First-principles data

Calculations on VW (space group P4/nmm) with r2SCAN yield a unit cell dimension a of 3.082 Å, a c lattice constant of 6.124 Å, a theoretical density of 13.41 g/cm^3, a mean nearest-neighbour distance of 2.646 Å and a minimum nearest-neighbour distance of 2.634 Å.
As measured, CsPbCO3F (P-6m2) has a = 5.393, c = 5.116 Å (single crystal, 213 K, single-crystal X-ray diffraction). With r2SCAN, we obtain for CsPbCO3F (space group P-6m2) a unit cell dimension a of 5.414 Å and a c lattice constant of 4.985 Å.
With r2SCAN, we obtain for Mg2Pd3Sb (space group P-3m1) a unit cell dimension a of 4.535 Å and a c lattice constant of 11.18 Å.
Calculations on a Fe dopant on a Zn site (FeZn) (site 2 of 2) in ordered Mg0.2Cd0.4Zn0.4O (space group Cm) (1 in 6) with r2SCAN yield a unit cell dimension a of 11.12 Å, a b-axis length of 3.335 Å, a c lattice constant of 8.337 Å, a ⟨d⟩ from the doped site to its 4 NNs of 1.905 Å and a ΔV_atom/V_atom of 0.564 %.
Calculations on VW3 (space group Fm-3m) with r2SCAN yield a unit cell dimension a of 6.252 Å, a theoretical density of 16.37 g/cm^3, a mean nearest-neighbour distance of 2.707 Å and a minimum nearest-neighbour distance of 2.707 Å.
With PBEsol, we obtain for ordered ZnSiP0.5As1.5 (space group C2) a unit cell dimension a of 12.10 Å, a b-axis length of 5.544 Å, a c lattice constant of 5.522 Å, a theoretical density of 4.445 g/cm^3, a mean nearest-neighbour distance of 2.326 Å and a conventional unit cell angle β of 116.8 degrees.
In experiments on SrNiSn3 (I4mm), a = 4.74, c = 10.88 Å (single crystal, single-crystal X-ray diffraction). With r2SCAN, we obtain for SrNiSn3 (space group I4mm) a unit cell dimension a of 4.742 Å and a c lattice constant of 10.92 Å.
Calculations on a vanadium dopant on a Ti site in TiIr2Ga (space group P4/mmm) (1 in 8) with r2SCAN yield a unit cell dimension a of 4.089 Å, a c lattice constant of 3.429 Å, a ⟨d⟩ from the doped site to its 12 NNs of 2.745 Å and a ΔV_atom/V_atom of -0.236 %.
Calculations on a Si dopant on a Sb site (SiSb) in PoSbI (space group C2/m) (1 in 12) with r²SCAN+D3(BJ) yield a unit cell dimension a of 13.94 Å, a b-axis length of 4.317 Å, a c lattice constant of 9.390 Å, a ⟨d⟩ from the doped site to its 5 NNs of 2.897 Å and a ΔV_atom/V_atom of -0.936 %.
With r2SCAN, we obtain for RuPt2NiAl4 (space group I4/mmm) a unit cell dimension a of 5.764 Å and a c lattice constant of 6.484 Å.
With r2SCAN, we obtain for Ag3Cu (space group P-6m2) (remark: doubtful: the k-mesh, or the interpolation on it, may be too coarse) a unit cell dimension a of 2.831 Å and a c lattice constant of 9.199 Å.
With r2SCAN, we obtain for WPt2Cu (space group P4/mmm) a unit cell dimension a of 2.780 Å, a c lattice constant of 7.455 Å, a theoretical density of 18.37 g/cm^3, a mean nearest-neighbour distance of 2.692 Å and a minimum nearest-neighbour distance of 2.675 Å.